Computed values

RuO2 (P4_2/mnm) (+1.5% isotropic strain within the (001) plane) was studied in DFT-PBEsol, where its (001) out-of-plane strain equals -1.147 %.

Within GFN1-xTB (tight binding), cubic InP (F-43m) (-0.5% [111] uniaxial strain) is found to have an elastic strain energy of 0.168 meV per atom and a uniaxial stress σ (positive in tension) of -0.422 GPa.

Within DFT-PBE, TaMo (Pm-3m) (1 + 1 superlattice) is found to have a calculated E_g of 0.00 eV.

B4 MgO was studied in GW (G₀W₀@PBEsol), where its calculated min. direct gap equals 5.686 eV. As measured, MgO (cubic, Fm-3m) has a band gap of 7.5 eV.

Within DFT (LDA), rock-salt ScSb (P = 3 GPa) is found to have an electronic DOS in a window of about ±0.2 eV centered on the Fermi energy of 0.183 states/eV per atom and an average band velocity magnitude at E_F of 7.208 10⁵ m/s.

WMoN (R3m) was studied in DFT-PBEsol, where its ρ equals 13.75 g/cc, its mean nearest-neighbour (NN) spacing equals 2.138 Å, its lattice parameter a equals 2.873 Å, its unit cell dimension c equals 14.90 Å and its mean distance d_avg of the 3 nearest atoms from the W site equals 2.138 Å.

nickeline (NiAs) (P6_3/mmc) (P = 2 GPa) was studied in DFT-r2SCAN, where its V/N equals 13.9 Å³/atom. Experimentally, NiAs (P63/mmc) at ambient pressure has a volume of 14.07 Å³/atom (diffraction).

Within PET-MAD-S 1.6 (machine-learned potential), GaSb-I (+0.75% [111] uniaxial strain) is found to have an elastic strain energy of 0.440 meV per atom and a uniaxial stress σ (positive in tension) of 0.656 GPa.

CaMg2Sb2 (P-3m1) was studied in DFT-PBEsol, where its V/N equals 27.9 Å³/atom. In experiments on CaMg2Sb2 (P-3m1), the volume is 28.51 Å³/atom (diffraction).

Within DFT-PBE, vacancy-ordered double perovskite Rb2ZrCl6 (in the unit cell of Rb2TiCl6) (remark: doubtful) is found to have an electron effective mass of 1.64 m₀.

HfSiSe (P4/nmm) was studied in PET-OMAD-S (machine-learned potential), where its V/N equals 17.6 Å³/atom. In the lab, HfSiSe (P4/nmm) shows a volume of 18.27 Å³/atom (diffraction).

Within DFT-PBEsol, GeSiC2 (P-4m2) is found to have an electron effective mass of 0.30 m₀.

antifluorite Li2Te was studied in DFT-HSE06, where its calculated E_g equals 3.76 eV.

Within revPBE, rock-salt LiF is found to have an electron effective mass of 0.89 m₀.

Within PET-OMAD-S (machine-learned potential), vacancy-ordered double perovskite Cs2SnCl6 (P = 1.5 GPa) is found to have a V/N of 27.8 Å³/atom. Experimentally, Cs2SnCl6 (Fm-3m) at ambient pressure has a volume of 30.78 Å³/atom (diffraction).

C (Fd-3m) (-1.6% isotropic strain within the (001) plane) was studied in GFN1-xTB (tight binding), where its elastic strain energy equals 11.03 meV per atom and its mean in-plane stress (negative in compression) equals -20.28 GPa.